ZrTi3O8 (Cm) / SevenNet-l3i5 (machine-learned potential) / cell volume per atom 13 Å3/atom
WMoO6 (P4mm) / r2SCAN / cell volume per atom 14 Å3/atom
R8 Ge / PBE / cell volume per atom 22 Å3/atom; vs measured: Ge (Fd-3m): volume 22.64 Å³/atom (298 K, diffraction)
hexagonal Ni2In (P63/mmc) / PET-OMat-S (machine-learned potential) / cell volume per atom 14 Å3/atom; vs measured: volume 12.97 Å³/atom (diffraction)
ZrSnO4 (Cmmm) / SevenNet-l3i5 (machine-learned potential) / cell volume per atom 13 Å3/atom
Na6Co2O5 (P4_2/mnm) / PBE+U / cell volume per atom 15 Å3/atom
InGa3As4 (P-43m) / CHGNet 0.3.0 (machine-learned potential) / cell volume per atom 25 Å3/atom
BN (Fmm2), -2% uniaxial strain along [010] / vdW-DF-cx / cell volume per atom 9 Å3/atom; vs measured: unstrained BN (F-43m): volume 5.91 Å³/atom (diffraction)
SiGe (I-4m2) / PBEsol / cell volume per atom 17 Å3/atom
FeCo3 (Pmmm) / PET-OMat-S (machine-learned potential) / cell volume per atom 11 Å3/atom
SnSi3C2Ge2 (Pmm2), -2.4% biaxial strain in the (100) plane / PBEsol / cell volume per atom 16 Å3/atom
PtCo3Ge2Si2 (Pm), at 3 GPa / rev-vdW-DF2 / cell volume per atom 13 Å3/atom
zinc-blende AlN / MEAM (force field) / cell volume per atom 10 Å3/atom; vs measured: AlN (P63mc): volume 10.43 Å³/atom (diffraction)
Li2SrNb2O7 (I4/mmm), +1% biaxial strain in the (001) plane / PET-OMat-S (machine-learned potential) / cell volume per atom 12 Å3/atom; vs measured: unstrained Li2SrNb2O7 (I4/mmm): volume 11.76 Å³/atom (diffraction)
Ga3P2Sb (I-4m2) / PBEsol / cell volume per atom 23 Å3/atom
NaMoO2 (R-3m), +2.4% biaxial strain in the (0001) plane / PBEsol / cell volume per atom 11 Å3/atom
Ta2NbCo9 (P-3m1) / PBE / cell volume per atom 12 Å3/atom
Ba2TiTaO6 (P4/mmm), -1.5% biaxial strain in the (001) plane / PBE / cell volume per atom 13 Å3/atom
CoAl2 (Cmmm) / LDA / cell volume per atom 12 Å3/atom
CdCl2 (R-3m), -0.75% uniaxial strain along [1-100] / LDA / cell volume per atom 23 Å3/atom; vs measured: unstrained CdCl2 (R-3m): volume 24.94 Å³/atom (diffraction)
RuNi2Al6 (P-3m1) / LDA / cell volume per atom 15 Å3/atom
fluorite-type NiSi2 / r2SCAN+rVV10 / cell volume per atom 13 Å3/atom; vs measured: volume 13.17 Å³/atom (diffraction)
delta-WN (P-6m2), at 8 GPa / PBEsol / cell volume per atom 10 Å3/atom; vs measured: WN (P-6m2) at ambient pressure: volume 10.23 Å³/atom (diffraction)
Ge2SSe (P2_1/m) / rev-vdW-DF2 / cell volume per atom 22 Å3/atom